First-principles data

| formula | symmetry | case | theory | remark | result | experimental value |
|---|---|---|---|---|---|---|
| MgCd2PbO4 | Amm2 | - | PBEsol+D3 | - | mean electron effective mass 0.70 electron masses | - |
| hexagonal NbB2 | - | - | PBE | - | volume 9.3 Å³ per atom | - |
| Ga2B3N4As | R3m | +1.2% biaxial strain in the (0001) plane | PBE+D3(BJ) | - | density of states within about 0.2 eV of the Fermi level 0.132 states/eV per atom; energy relative to the unstrained cell 4.189 meV/atom; mean in-plane stress, positive in tension 5.801 GPa | - |
| Nb3V2CN4 | Amm2 | +3% biaxial strain in the (010) plane | PBEsol | - | volume 10.3 Å³ per atom | - |
| TaAl | P4/mmm, no. 123 | - | LDA | - | density of states within about 0.2 eV of the Fermi level 0.377 states/eV per atom; mean Fermi velocity 6.089 10⁵ m/s; energy relative to the CuPt type structure -166.4 meV/atom | - |
| Co3NiSi8 | Pmmm, no. 47 | ε_[001] = +1%, uniaxial | PW91 | - | density of states within about 0.4 eV of the Fermi level 0.277 states/eV per atom | - |
| ordered In0.5Al0.5P0.5As0.5 | R3m, no. 160 | - | PBEsol | - | volume 24.1 Å³ per atom | - |
| La3FeAl2O9 | P4/mmm, no. 123 | - | SCAN | doubtful: it includes the strain energy of another functional's geometry | formation energy -3.38 eV per atom | - |
| 2H-MoTe2 | - | (0001)-plane biaxial strain: +1.5% | GLLB-SC | - | calculated band gap 1.07 eV | unstrained MoTe2 (2H hexagonal, P63/mmc): band gap 0.83 eV |
| ScInAlN3 | P3m1, no. 156 | under biaxial strain of -2.25% in the (10-10) plane, other dimensions fixed | LDA | - | mean electron effective mass 0.52 electron masses | - |
| Nb2CN | Pmmn, no. 59 | ε_[001] = +2%, uniaxial | PBEsol | - | longest distance from Nb to its first shell of neighbours 2.275 Å; mean transverse strain -0.539 % | - |
| rock-salt ZrN | - | - | LDA | - | density of states within about 0.2 eV of the Fermi level 0.312 states/eV per atom; mean Fermi velocity 10.80 10⁵ m/s; shear modulus (Hill average) 164.6 GPa; Young's modulus (Hill average) 414.0 GPa; elastic constant C11 611.5 GPa; elastic constant C12 120.6 GPa | shear modulus 160 GPa, Young's modulus 510 GPa (fcc), C11 471 GPa (rock salt), C12 88 GPa (rock salt) |